Simulation summary

According to DFT-HSE06, SnGe4Si in Imm2 (at 3 GPa) has a minimum optical phonon frequency ω_min at the Γ point (imaginary modes negative) of 63.23 cm⁻¹.
According to DFT-PBEsol, LaRu2Si2N in I4/mmm (-3% uniaxial strain along [110]) has an electronic DOS in a window of about ±0.2 eV centered on the Fermi energy of 0.348 states/eV per atom, an elastic strain energy of 8.922 meV/atom and a stress along the uniaxial loading direction (positive for tension) of -6.341 GPa.
According to PBEsol+U+D3(BJ)-ATM, zinc-blende SZn (+2% uniaxial deformation along [001]) (remark: without LO-TO splitting) has a top zone-centre optical mode of 295 cm⁻¹. Experimentally, unstrained SZn (F-43m) has a highest zone-centre phonon of 277.5 cm⁻¹ (16 K, Raman scattering).
According to DFT-PBEsol, HfIr₆Sc₃Zr₂ in C2/m has a polycrystalline P-wave velocity of 4.659 km s⁻¹, a polycrystalline transverse sound velocity of 2.312 km s⁻¹ and a Debye temperature Θ_D from the average sound velocity of 301.8 K.
At the DD-r²SCANH level, NPSe in I2₁2₁2₁ shows a computed bandgap energy of 3.3 eV.
According to DFT-HSE06, AlIn₃S₂Si₂ in C2 has an E_form of -0.3 eV/atom.
At the GAM level, Ag6InSn in P-6m2 shows an electronic DOS in a window of about ±0.2 eV centered on the Fermi energy of 0.324 states/eV per atom.
According to SevenNet-l3i5 (machine-learned potential), AlIn₅P₄Sb₂ in P3m1 (-1.5% uniaxial deformation along [11̄00]) has an elastic strain energy of 1.274 meV/atom and a stress along the uniaxial loading direction (positive for tension) of -0.960 GPa.